DFT results

Compound & Space group & Case & Theory & Volume [Å³/atom] & measured \\
\hline
Zn$_{2}$SiO$_{4}$ & I$\bar{4}$2d & at a pressure of 7.5 GPa & SevenNet-l3i5 (machine-learned potential) & 11.2 & Zn2SiO4 (R-3) at ambient pressure: volume = 12.46 Å³/atom (diffraction) \\
In$_{4}$GeTe$_{3}$ & I4/mmm & - & GGA-PBEsol & 27.6 & - \\
IrNiPd4 & Amm2 & -1.5% biaxial strain in the (001) plane & GGA-PBEsol & 13.7 & - \\
Nb$_{10}$Pb$_{7}$ & P$\bar{3}$1m & - & r2SCAN+SOC & 21.1 & - \\